Q: What does optB88-vdW give for orthorhombic Pt1 Rb2 S2 in Immm, orthorhombic (biaxial ε_∥ = +3%, (001) plane)?
A: The computed direct gap E_g,dir is 1.559 eV.

Task: estimate the LDA result for tetragonal Ba2 Fe1 O6 V1 in P4/mmm, tetragonal.
Answer: ΔH_f -2.96 eV/atom

Task: estimate the LDA result for cubic Fe4 Hf1 Y1 in F-43m, cubic.
Answer: density of states within about 0.2 eV of the Fermi energy 0.935 states/eV per atom, spin polarization near E_F 11.48 % and largest on-site spin moment 1.596 μB

Task: estimate the HSE result for NaAg3Li4S4 in P-43m.
Answer: computed energy band gap 2.14 eV

Q: What does LDA give for orthorhombic Co1 Fe2 Ni2 Pd3 in Pmmm, orthorhombic (biaxial ε_∥ = +1.5%, (100) plane)?
A: The volume per atom is 12.1 Å³ per atom.

Task: estimate the r²SCAN result for Ta4WTiC6 in C2/m (+1.2% biaxial strain in the (100) plane).
Answer: largest W–ligand distance in the first coordination shell 2.255 angstrom and out-of-plane strain normal to (100) -0.826 %

Task: estimate the PBEsol+D3(BJ) result for beta-GaSe.
Answer: volume per atom 23.1 Å³ per atom
As measured, GaSe (P63/mmc) has a volume of 24.13 Å³/atom (diffraction).

Task: estimate the rVV10 result for hexagonal As1 B1 in P63/mmc, hexagonal (remark: doubtful).
Answer: wavenumber of the lowest-lying optical phonon at the Brillouin zone centre (negative if imaginary) 27.72 cm-1

Task: estimate the GGA-PBEsol result for monoclinic Nb1 O5 Ta1 in P2/m, monoclinic.
Answer: directionally averaged hole effective mass (harmonic mean) 1.747 m_0

Q: What does MACE-MPA-0 (machine-learned potential) give for rhombohedral Mn1 S1 in R-3m, rhombohedral ([0001] axis strained by +1.6%, remaining dimensions unchanged)?
A: The ΔE vs. the undeformed cell is 1.181 meV/atom and the uniaxial tensile stress (negative in compression) is 1.372 GPa.

Q: What does r²SCAN give for α-CoSO4 (biaxial ε_∥ = -2.4%, (100) plane)?
A: The volume per atom is 10.7 Å³ per atom.
As measured, unstrained CoSO4 (Pnma) has a volume of 11.45 Å³/atom (diffraction).

Task: estimate the r2SCAN+rVV10 result for tetragonal Al1 Cu1 Pt2 in P4/mmm, tetragonal ([001] axis strained uniaxially by +1.2%).
Answer: density of states within about 0.2 eV of the Fermi energy 0.196 states/eV per atom and ⟨v_F⟩ 6.069 10⁵ m/s

Q: What does LAK give for orthorhombic Fe1 Nb1 O6 Pb2 in Pmm2, orthorhombic (ferromagnetic configuration)?
A: The total magnetic moment per atom is 0.49 μB/atom.

Q: What does rev-vdW-DF2 give for orthorhombic C1 Pb1 Si1 Sn1 in Pmm2, orthorhombic ([010] axis strained uniaxially by -2%) (remark: doubtful)?
A: The ΔE vs. the undeformed cell is 2.697 meV/atom.

Q: What does GW (G₀W₀@PBE) give for orthorhombic Al2 As1 Ga2 P3 in Fmm2, orthorhombic?
A: The computed energy band gap is 1.95 eV.

Q: What does r²SCAN give for monoclinic B2 Ca2 Ni1 O6 in P21/c, monoclinic?
A: The largest on-site spin moment is 1.660 μB.

Q: What does GGA-PBE give for hexagonal Si3 Tm1 V1 in P63/mmc, hexagonal?
A: The volume per atom is 16.6 Å³ per atom.

Q: What does PET-OMat-S+D3(BJ) (machine-learned potential) give for trigonal As5 In6 N1 in P31m, trigonal?
A: The volume per atom is 25.9 Å³ per atom.

Task: estimate the GGA-PBE result for orthorhombic Fe1 Ni1 Pd1 Pt1 in Pmmm, orthorhombic (biaxial ε_∥ = +3%, (001) plane).
Answer: largest Pd–ligand distance in the first coordination shell 2.738 angstrom and out-of-plane strain normal to (001) -3.465 %

Task: estimate the HSE06@PBE result for tetragonal Ge1 Hf1 O8 Si1 Sn1 in I-4m2, tetragonal.
Answer: computed energy band gap 4.36 eV

Task: estimate the GGA-PBE result for rutile HfO2 in P42/mnm, tetragonal.
Answer: energy relative to the Pca21 phase -4.39 meV/atom

Q: What does rev-vdW-DF2 give for monoclinic Cl8 Ge3 in P21/c, monoclinic ([010] axis strained uniaxially by -1.6%)?
A: The directionally averaged hole effective mass (harmonic mean) is 1.352 m_0, the ΔE vs. the undeformed cell is 0.791 meV/atom and the uniaxial tensile stress (negative in compression) is -0.647 GPa.

Task: estimate the SevenNet-0 (machine-learned potential) result for cubic ordered In0.75Ga0.25Sb in P-43m, cubic.
Answer: Vickers hardness (empirical model) 1.887 GPa, speed of sound (longitudinal, polycrystalline) 3.151 km/s, v_t (polycrystal) 1.527 km/s and elastic-constant Debye temperature T_D 156.3 K

Q: What does r²SCAN give for Pt in Fm-3m?
A: The volume per atom is 15.3 Å³ per atom.
As measured, Pt (Fm-3m) has a volume of 15.08 Å³/atom (diffraction).

Task: estimate the r²SCAN result for CoAl in Pm-3m (on the lattice of IrAl).
Answer: B_0 51 GPa
Experiment gives unstrained CoAl (CsCl type, Pm-3m) a bulk modulus of 162 GPa.

Q: What does r2SCAN+rVV10 give for monoclinic Br6 K2 Sn1 in P21/c, monoclinic (biaxial ε_∥ = -0.5%, (001) plane)?
A: The electron effective mass m* is 0.63 m_0.

Q: What does r²SCAN give for trigonal Al2 As3 Ga1 in P3m1, trigonal (biaxial ε_∥ = +0.5%, (0001) plane)?
A: The a-axis length is 4.033 angstrom, the unit-cell parameter c is 9.803 angstrom, the ρ is 4.189 g cm⁻³, the average nearest-neighbor distance ⟨d_NN⟩ is 2.459 angstrom, the shortest As nearest-neighbour distance is 2.457 angstrom and the largest As–ligand distance in the first coordination shell is 2.468 angstrom.

Q: What does SevenNet-l3i5+D3(BJ) (machine-learned potential) give for monoclinic Cu1 P2 in P21/c, monoclinic (biaxial ε_∥ = +0.5%, (010) plane)?
A: The ΔE vs. the undeformed cell is 0.296 meV/atom and the mean biaxial stress (tension positive) is 0.595 GPa.

Task: estimate the EAM (force field) result for NiPd in Pm-3m.
Answer: volume per atom 13.3 Å³ per atom

Task: estimate the GGA-PBE result for tetragonal Cd1 Cu1 O4 Pb2 in P4/mmm, tetragonal (remark: doubtful).
Answer: shortest Cd nearest-neighbour distance 1.987 angstrom and largest Cd–ligand distance in the first coordination shell 1.987 angstrom

Task: estimate the LDA result for Ga4P3As in P-4m2 (-2.4% biaxial strain in the (001) plane, other dimensions held) (remark: without LO-TO splitting).
Answer: highest phonon wavenumber at q = 0 (without LO–TO splitting) 402 cm-1

Task: estimate the r2SCAN+rVV10 result for 1T-TiTe2 in P-3m1, trigonal.
Answer: volume per atom 27.3 Å³ per atom
As measured, it has a volume of 26.76 Å³/atom (diffraction).